DFT results

Within r2SCAN+U, MgFeV(P2O7)2 (P1) is found to have a mean atomic volume of 12 Å^3/atom.
Within r2SCAN, orthorhombic AgAu$_{3}$Pd$_{2}$ (Fddd) is found to have a mean atomic volume of 17 Å^3/atom.
Within r2SCAN, tetragonal As$_{4}$La$_{2}$MnNi$_{3}$ (P-4m2) is found to have a mean atomic volume of 18 Å^3/atom.
Within r2SCAN, SrAuIn4 (Pmma) is found to have a mean atomic volume of 26 Å^3/atom.
Within r2SCAN+rVV10, Sr2AuAs2 (C2/m) is found to have a mean atomic volume of 26 Å^3/atom.
tetragonal Ba$_{2}$Ir$_{3}$Sn$_{4}$Zn (P-4m2) was studied in r2SCAN, where its mean atomic volume equals 24 Å^3/atom.
orthorhombic Cs$_{2}$Li$_{2}$Se$_{4}$Ti (C222) was studied in r2SCAN+rVV10, where its mean atomic volume equals 30 Å^3/atom.
Within r2SCAN+rVV10, C6H18O6OsP3S6 (C2/c) is found to have a mean atomic volume of 12 Å^3/atom. Experimentally, C6H18O6OsP3S6 (C2/c) has a volume of 12.77 Å³/atom (298 K, diffraction).